Simulation summary

alpha-tantalum hemicarbide ((11-20)-plane biaxial strain: +3%) was studied in DFT-r2SCAN, where its lattice parameter a equals 3.171 Å, its unit-cell parameter c equals 5.094 Å, its ρ equals 14.34 g/cm^3, its mean nearest-neighbour distance equals 2.196 Å, its shortest Ta–X distance (X in the first shell) equals 2.196 Å and its longest center-to-vertex distance in the Ta coordination polyhedron equals 2.253 Å. In experiments on unstrained Ta2C (Mo2C type, pseudohexagonal, P-3m1), a = 3.104, c = 4.941 Å. In experiments on unstrained Ta2C (P-3m1), the density is 15.1 g/cm³ (298 K). Within DFT-PBEsol, RbCNS [Pbcm] is found to have a ρ of 2.618 g/cm^3, a mean nearest-neighbour distance of 1.769 Å, a lattice parameter a of 6.799 Å, a b-axis lattice constant of 6.769 Å, a unit-cell parameter c of 7.915 Å and a ⟨d⟩ from the Rb site to its 4 NNs of 3.088 Å. Measurements on it find a = 6.837, b = 6.886, c = 8.01 Å (X-ray diffraction, on the paper's own axes). Within DFT-PBEsol, Co2Al3 [I4/mmm] (at 1.5 GPa) is found to have a lattice parameter a of 2.922 Å, a unit-cell parameter c of 14.05 Å, a ρ of 5.505 g/cm^3, a mean nearest-neighbour distance of 2.427 Å, a shortest Al–X distance (X in the first shell) of 2.406 Å and a longest center-to-vertex distance in the Al coordination polyhedron of 2.946 Å. Within DFT-PBEsol, Rb2AgCrI6 [P-3m1] (no spin) is found to have a cell volume per atom of 37 Å³ per atom. Within DFT-HSE06, TiSi [P213] (on the lattice of MnSi) is found to have a density of states within about 0.2 eV of the Fermi energy of 0.534 states/eV per atom. LaNiSb [P63/mmc] ((10-10)-plane biaxial strain: +3.6%) was studied in PET-OMat-S (machine-learned potential), where its cell volume per atom equals 25 Å³ per atom. ordered Sc2Te0.5Se2.5 [C2] was studied in DFT-HSE06 (remark: doubtful), where its conduction-band effective mass equals 1.08 m₀. Rh3B2 [Imma] was studied in DFT-PBEsol, where its density of states within about 0.2 eV of the Fermi energy equals 0.502 states/eV per atom. ordered ReS1.25Se0.5Te0.25 [P3m1] was studied in r2SCAN+D3(BJ), where its formation energy equals -0.2 eV/atom. PbZn3SSe3 [Pmm2] (+0.5% uniaxial deformation along [010]) was studied in DFT-r2SCAN, where its cell volume per atom equals 25 Å³ per atom. Within DFT-r2SCAN, ordered BaSn0.5Ge0.5O3 [P4/mmm] is found to have a theoretical band gap of 0.8 eV. InSbS2 [P2/m] was studied in DFT-PBEsol, where its cell volume per atom equals 24 Å³ per atom. Within DFT-PBEsol, NbCr4Mo5 [P4/mmm] is found to have a theoretical band gap of 0.0 eV. Sn3Te4 [P21/c] was studied in rVV10, where its cell volume per atom equals 35 Å³ per atom. Within MACE-MPA-0 (machine-learned potential), Zr4TiC2Se [P-6m2] is found to have an elastic constant C44 of 38.93 GPa, a ν_VRH of 0.316, a vL (polycrystal) of 5.757 km/s, a transverse sound velocity vt of the polycrystalline aggregate of 2.985 km/s and a Debye temperature ΘD from the average sound velocity of 386.2 K. Within DFT (LDA), MgLi3 [Pm-3m] is found to have a density of states within about 0.2 eV of the Fermi energy of 0.462 states/eV per atom. ordered Zr0.75Ti0.25Se [Fdd2] ((100)-plane biaxial strain: -1.6%) was studied in DFT-PBEsol, where its cell volume per atom equals 18 Å³ per atom. Cs2KHSe2O8 [C2/m] was studied in MACE-MPA-0 (machine-learned potential), where its cell volume per atom equals 20 Å³ per atom. Within RS-DDH, Al8P7As [Fmm2] is found to have a theoretical Eg^dir of 2.220 eV. TaW3Se8 [P-6m2] was studied in GFN1-xTB (tight binding), where its density of states within about 0.4 eV of the Fermi energy equals 0.328 states/eV per atom. KAlSe2 [I-42d] was studied in WC, where its theoretical band gap equals 2.7 eV. TcCuF6 [R-3] was studied in DFT-PBEsol, where its formation energy equals -1.8 eV/atom. Within DFT-PBEsol, BaZrS4 [C2/c] is found to have a formation energy of -1.4 eV/atom. CoCu6 [R-3] was studied in EAM (force field), where its elastic constant C44 equals 44.74 GPa, its ν_VRH equals 0.327, its vL (polycrystal) equals 4.774 km/s, its transverse sound velocity vt of the polycrystalline aggregate equals 2.420 km/s and its Debye temperature ΘD from the average sound velocity equals 355.4 K. L10 titanium aluminide (+0.5% uniaxial deformation along [001]) was studied in DFT (LDA), where its density of states within about 0.2 eV of the Fermi energy equals 0.914 states/eV per atom, its mean Fermi speed equals 3.682 10⁵ m/s, its energy relative to the unstrained structure equals 0.098 meV atom⁻¹ and its σ (uniaxial, tension positive) equals 0.560 GPa. MgNi2O3 [C2/m] was studied in PBEsol+DMFT, where its largest long-lived d-shell local moment in the paramagnetic state equals 1.890 μB and its largest instantaneous d-electron local moment equals 1.917 μB. TaSTe [F-43m] (lattice fixed to that of HfSTe) was studied in vdW-DF-cx, where its density of states within about 0.4 eV of the Fermi energy equals 0.664 states/eV per atom. Within r2SCAN+rVV10, PbSiC2 [Pmm2] (lattice fixed to that of SnSiC2) (remark: doubtful) is found to have a mean Fermi speed of 7.492 10⁵ m/s. VCd3 [Pm-3m] was studied in DFT-r2SCAN, where its ρ equals 8.161 g/cm^3, its mean nearest-neighbour distance equals 3.034 Å, its lattice parameter a equals 4.291 Å and its ⟨d⟩ from the V site to its 12 NNs equals 3.034 Å. Cs2K2ZrSe4 [C222] was studied in DFT-r2SCAN, where its cell volume per atom equals 50 Å³ per atom. Within rVV10, C6H6S6 [P21/c] is found to have a theoretical Eg^dir of 2.116 eV. Within TPSS, ZrTaNb [P3m1] is found to have a cell volume per atom of 19 Å³ per atom.